Calculations on AuGe17N18Zr36 (P-6m2) with r²SCAN yield a G-modulus of 80 GPa and a Young's modulus of 207 GPa. With r²SCAN, against HSE06's band edges, we obtain for Fe in an interstitial position in ferroelectric orthorhombic zirconium dioxide a donor depth below E_c of 1.44 eV, a defect acceptor level above the valence band edge of 4.19 eV and an ionisation energy of the defect's deepest level with respect to the closer band edge of 2.62 eV. With r²SCAN+rVV10, we obtain for Cd5Se4Te (R3m) a particle flatness (Wulff model) of 1, a weighted surface energy γ̄ (Wulff shape) of 0.434 J m⁻² and a sphericity of the equilibrium crystal shape of 0.90. With r²SCAN+rVV10, we obtain for Au2BaSb2 (11-1) (P2_1/m) a surface energy γ of 0.69 J m⁻². Calculations on the (100) surface of MgIrIn4 (I4/mcm) with r²SCAN yield a non-dissociative CH4 adsorption energy with the r2SCAN functional of -0.10 eV. With r²SCAN+rVV10, we obtain for In2PdSr (Cmcm) a mass density of 7.27 g/cc, a ΔE vs. competing phases of -32 meV/atom, an E_coh per atom of 3.62 eV per atom and a density of states at the Fermi energy of 0.37 per eV per atom. With an optimally tuned hybrid with spin-orbit coupling, we obtain for Cu2In2SeS3 (C2) a calculated E_g of 1.15 eV. Measurements on CuInSe0.5S1.5 (alloy, I-42d) find a band gap of 1.33 eV (film, 295 K, optical transmission). Calculations on CPZr3 (Cmcm) with r²SCAN, for its lowest face yield a surface energy of 1.77 J m⁻² and a WF of 3.60 eV. Calculations on AsIn2S (P4/mmm) with r²SCAN+rVV10 yield a minimum site-exchange energy of two unlike atoms of 2.15 eV. Calculations on C15 Ir2Tm with r²SCAN yield a bulk modulus B of 224 GPa. With HSE06, we obtain for Gd3O7Ru (Cmc2_1) a calculated smallest direct band-gap energy E_g,dir of 2.40 eV. With r²SCAN, we obtain for BaO6SnTe (P312) (element: O, face: (1 1 2)) a surface V_O formation energy of 0.90 eV. With r²SCAN, we obtain for B in an interstitial position in F2Fe2OSe2Sr2 (I4/mmm) a binding energy of an extra boron atom to the host lattice of -2.24 eV, a partial atomic volume of a single added B atom of 21.2 Å^3 and a ΔM_tot of the cell on adding one B atom of 3 μ_B. Calculations on CaGa3Ir (Pm-3m) with r²SCAN yield a mass density of 8.40 g/cc, a ΔE vs. competing phases of 58 meV/atom, an E_coh per atom of 4.13 eV per atom and a density of states at the Fermi energy of 0.22 per eV per atom. With r²SCAN, we obtain for Heusler InPt2Sc (110) a surface energy γ of 1.15 J m⁻². Calculations on a neutral Sb vacancy in Ti4Rh4SnSb3 (P-43m) (Sb-rich) with r²SCAN yield a formation enthalpy of 4.43 eV.